First-principles data

Sc2Ni3Sn2 (space group R3m); r2SCAN meta-GGA; volume: 16.7 Å³ per atom
Sr₂TeSe (space group R3m); r2SCAN+rVV10; volume: 33.9 Å³ per atom
ScCoGa2 (space group Cmcm); r2SCAN meta-GGA; volume: 15.2 Å³ per atom
Zn₆Pr₂Ge₃ (space group P6̄2m); r2SCAN meta-GGA; volume: 18.8 Å³ per atom [measured: volume 18.90 Å³/atom (diffraction)]
CeNa₂N₂ (space group P3̄m1); r2SCAN+rVV10; volume: 14.9 Å³ per atom
UPb₃Li₂Se₆ (space group C2/m); r2SCAN+rVV10; volume: 26.1 Å³ per atom
Rh₄InS₈ (space group F4̄3m); r2SCAN meta-GGA; volume: 19.8 Å³ per atom
CuPt₉Fe₂ (space group P4/mmm); r2SCAN meta-GGA; volume: 14.6 Å³ per atom
Pd₃CaGe₂ (space group P6/mmm); r2SCAN meta-GGA; volume: 18.1 Å³ per atom
Sr2LaRuO6 (space group P21/c); r2SCAN meta-GGA; volume: 14.7 Å³ per atom
La₄PTeSe₂ (space group P2/m); r2SCAN+rVV10; volume: 29.4 Å³ per atom
LaAu11Al (space group C2/m); r2SCAN meta-GGA; volume: 19.0 Å³ per atom
Ba₆Sb₂PS (space group P2₁/c); r2SCAN+rVV10; volume: 41.2 Å³ per atom
Pd₇SbTe₂ (space group I4/mmm); r2SCAN meta-GGA; volume: 18.5 Å³ per atom
AlZn₃Ag₄Sr₂ (space group P4̄m2); r2SCAN meta-GGA; volume: 21.8 Å³ per atom
CeAgCsBr₆ (space group P3̄1c); r2SCAN+rVV10; volume: 40.2 Å³ per atom
RuCe₆Br₁₀ (space group P1̄); r2SCAN+U; volume: 36.0 Å³ per atom
Bi₃CaBa (space group Pnna); r2SCAN+rVV10; volume: 34.9 Å³ per atom
ZnRh₉Mg₂ (space group P4/mmm); r2SCAN meta-GGA; volume: 14.0 Å³ per atom
Ga₂CuZr₂ (space group P4/mbm); r2SCAN meta-GGA; volume: 17.6 Å³ per atom
Sc2CuGa (space group Fm-3m); r2SCAN meta-GGA; volume: 17.9 Å³ per atom
Zr₂GaTe₄ (space group P2/m); r2SCAN+rVV10; volume: 30.8 Å³ per atom
CaCuCmO₃Cl (space group P4/nmm); r2SCAN+U; volume: 14.7 Å³ per atom
IrBa₆O (space group P3̄1m); r2SCAN+rVV10; volume: 47.1 Å³ per atom
MoNpSr₂O₆ (space group P2₁/c); r2SCAN+U; volume: 14.3 Å³ per atom
Ag2CdGaF8 (space group P2/m); r2SCAN meta-GGA; volume: 14.3 Å³ per atom
InAu₁₂Mg₃ (space group P4/mmm); r2SCAN meta-GGA; volume: 17.6 Å³ per atom
ZnRh₃Fe₂ (space group P4/mmm); r2SCAN meta-GGA; volume: 13.4 Å³ per atom
MnCmOTe₂ (space group C2/m); r2SCAN meta-GGA; volume: 22.9 Å³ per atom
YPdSn3 (space group I4mm); r2SCAN meta-GGA; volume: 25.2 Å³ per atom
IrNaRb₂Br₆ (space group P3̄m1); r2SCAN+rVV10; volume: 31.4 Å³ per atom
Er2Cu2O5 (space group Pna21); r2SCAN meta-GGA; volume: 12.7 Å³ per atom [measured: volume 12.95 Å³/atom (diffraction)]